Calculated properties

We ran DFT-PBE on a Vac<sub>Ga</sub>[0] center (site 2 of 3) in rhombohedral ordered Ga<sub>0.375</sub>Al<sub>0.625</sub>P<sub>0.5</sub>Sb<sub>0.5</sub> (#160) (48-site supercell) (remark: doubtful) and found that its total magnetization of the cell is 0.452 μB and its largest on-site spin moment is 0.053 μB.
We ran DFT (LDA) on the tetragonal FeNi(1 1 0) surface (#129) (thickness t = 3.5 Å) and found that its density of electronic states g(E) within roughly 0.2 eV on either side of the Fermi level is 1.340 states/eV per atom, its spin polarization around the Fermi energy is -75.07 % and its largest on-site spin moment is 2.924 μB.
When a neutral Mn interstitial in MgMnO3 (R-3) (40-atom cell) is calculated with DFT-PBEsol, the maximum displacement of a host atom from its unrelaxed position is 0.190 Å.
When a Vac<sub>Fe</sub>[0] center (8-fold site) in tetragonal AlCo<sub>2</sub>Fe<sub>3</sub> (#123) (24-site supercell) is calculated with r2SCAN+rVV10, the density of electronic states g(E) within roughly 0.4 eV on either side of the Fermi level is 0.616 states/eV per atom, the spin polarization around the Fermi energy is -52.58 %, the total magnetization of the cell is 42.09 μB and the largest on-site spin moment is 2.920 μB.
When the orthorhombic Si<sub>6</sub>Ti<sub>2</sub>W(0 0 1) surface (#21) (thickness t = 6.5 Å) is calculated with DFT-PBEsol, the work function Φ is 3.80 eV.
When cubic AgCuSc<sub>2</sub> (#225) is calculated with DFT (LDA), the mean atomic volume is 17.4 Å³ per atom.
When the monoclinic ordered NiGe<sub>0.5</sub>Si<sub>0.5</sub>(0 1 0) surface (#11) (thickness t = 3.4 Å) is calculated with DFT-r2SCAN, the density of electronic states g(E) within roughly 0.2 eV on either side of the Fermi level is 0.568 states/eV per atom.
When the trigonal ordered AlAs<sub>0.5</sub>Sb<sub>0.5</sub>(11-20) surface (#156) (thickness t = 6.3 Å) is calculated with DFT-r2SCAN, the E<sub>vac</sub> − E<sub>CBM</sub> is 4.46 eV.
We ran DFT-PBE on a Vac<sub>Hf</sub>[0] center (site 1 of 2) in trigonal ordered Hf<sub>0.75</sub>Zr<sub>0.25</sub>Se<sub>2</sub> (#164) (36-atom supercell, elemental reference states) (remark: doubtful: it includes the strain energy of another functional's geometry) and found that its formation energy is 7.03 eV.
We ran rev-vdW-DF2 on monoclinic C<sub>3</sub>N<sub>3</sub>Ta<sub>2</sub>W<sub>4</sub> (#8) and found that its mean atomic volume is 10.5 Å³ per atom.
In experiments on LiI (Fm-3m), the band gap is 6.1 eV (rock salt, mostly low-temperature values). When LiI (Fm-3m) is calculated with r2SCAN+D3(BJ), the computed minimum direct band gap is 5.146 eV.
We ran DFT (LDA) on tetragonal ordered BaZr<sub>0.5</sub>Ti<sub>0.5</sub>O<sub>3</sub> (#123) (remark: doubtful: it includes the strain energy of another functional's geometry) and found that its E<sub>form</sub> is -3.57 eV per atom.
Measurements on Mg0.5Zn0.5O (alloy, P63mc) find a band gap of 4.5 eV (film). We ran DFT-PBEsol on the trigonal ordered Mg<sub>0.5</sub>Zn<sub>0.5</sub>O(11-20) surface (#156) (thickness t = 4.9 Å) and found that its computed minimum direct band gap is 2.252 eV.
We ran DFT-PBEsol on the cubic AlN(0 0 1) surface (#225) (thickness t = 8.1 Å) and found that its surface formation energy is 1.55 J/m².
When the (001) surface of MnP-type PdGe (Pnma) (9.3 Å film) is calculated with SevenNet-0 (machine-learned potential), the surface formation energy is 0.77 J/m².
We ran RPBE on the WC-type NV(11-20) surface (thickness t = 6.9 Å) and found that its density of electronic states g(E) within roughly 0.2 eV on either side of the Fermi level is 0.683 states/eV per atom.